DFT results

Formula & Symmetry & Case & Method & Remark & Formation energy [eV per atom] & observed \\
\hline
antifluorite Li$_2$Se & - & - & DFT-r2SCAN & - & -1.43 & formation enthalpy -1.4482 eV/atom (298.15 K) \\
ordered Al$_{0.5}$Ga$_{0.5}$N & P$\bar{4}$m2 & - & DFT-PBEsol & - & -1.04 & - \\
NbMoAlC & P-6m2 & - & DFT-r2SCAN & - & -0.41 & - \\
ScAg$_2$ & I4/mmm & - & DFT-PBEsol & - & -0.33 & - \\
MgGeN$_2$ & R$\bar{3}$m & - & DFT-PBEsol & - & -0.51 & - \\
RbLuSe$_2$ & R$\bar{3}$m & - & DFT-r2SCAN & doubtful: it includes the strain energy of another functional's geometry & -1.96 & - \\
SbGaP$_2$ & R3m & - & DFT-r2SCAN & - & -0.01 & - \\
A15 V$_3$Ge & - & - & MACE-MPA-0 (machine-learned potential) & - & -0.33 & formation enthalpy -141.2 kJ/mol, or -0.3659 eV/atom (cubic, 298 K) \\
TaTiAl$_2$ & P4/mmm & 2:2 superlattice & DFT-PBEsol & - & -0.32 & - \\
Nb$_6$SnSb & Pm$\bar{3}$ & - & DFT-PBE & - & -0.23 & - \\
TaZr$_2$TiN$_4$ & P4/mmm & - & DFT-PBEsol & - & -1.68 & - \\
K$_4$HBr$_3$ & Pm$\bar{3}$m & - & rSCAN & doubtful: it includes the strain energy of another functional's geometry & -1.56 & - \\
HfRuPtSi2 & I-4m2 & - & revPBE & - & -0.74 & - \\
CdPbSe$_2$ & P$\bar{4}$m2 & - & WC & - & -0.37 & - \\
Al$_3$PAs$_2$ & I$\bar{4}$m2 & - & vdW-DF-cx & - & -0.52 & - \\
AlB2-type TiB$_2$ & P6/mmm & - & SCAN & - & -1.10 & formation enthalpy -323.84 kJ/mol (AlB2 type, 298 K) \\
WPtGe$_2$ & Fm$\bar{3}$m & - & DFT-PBEsol & - & 0.10 & - \\
WNbC$_2$ & P$\bar{6}$m2 & - & DFT-r2SCAN & - & -0.24 & - \\
RhGa$_3$ & Pm$\bar{3}$m & - & DFT-r2SCAN & - & -0.14 & RhGa3 (P42/mnm): formation enthalpy -179 kJ/mol (by direct synthesis calorimetry) \\
SrCd2Ge2 & I4/mmm & - & DFT (LDA) & - & -0.36 & - \\
YAuSn & P6$_3$mc & - & DFT-r2SCAN & - & -0.93 & - \\
AlCu & Pmma & - & SevenNet-0 (machine-learned potential) & - & -0.22 & AlCu (C2/m): formation enthalpy -9.5 kcal/mol (298 K) \\
Zr$_2$TiC$_3$ & P$\bar{3}$m1 & - & PBEsol+SOC & doubtful: it includes the strain energy of another functional's geometry & -0.88 & - \\
Ni3In2S2 & R-3m & - & MACE-MPA-0 (machine-learned potential) & - & -0.42 & - \\